First-principles data

## Sc4H7 [#215]
DFT (r2SCAN) results
V/N: 9.8 Å3/atom

## TiFeCo4Sn2 [#123]
DFT (r2SCAN) results
V/N: 13.6 Å3/atom

## Zr3Ni2CuAl3 [#189]
DFT (r2SCAN) results
V/N: 16.1 Å3/atom

## vacancy-ordered double perovskite K2PdCl6 [Fm-3m]
r²SCAN+rVV10 results
V/N: 24.8 Å3/atom
experiment: volume 24.86 Å³/atom (diffraction)

## FeCrO3 [#148]
DFT (r2SCAN) results
V/N: 9.8 Å3/atom

## KCuCoF7 [P21]
r²SCAN+U results
V/N: 13.2 Å3/atom

## K3(BH4)(B12H12) [#146]
DFT (r2SCAN) results
V/N: 10.1 Å3/atom

## SiC [Cmc21]
DFT (PBE) results
V/N: 10.7 Å3/atom
experiment: SiC (R3m): volume 10.35 Å³/atom (diffraction)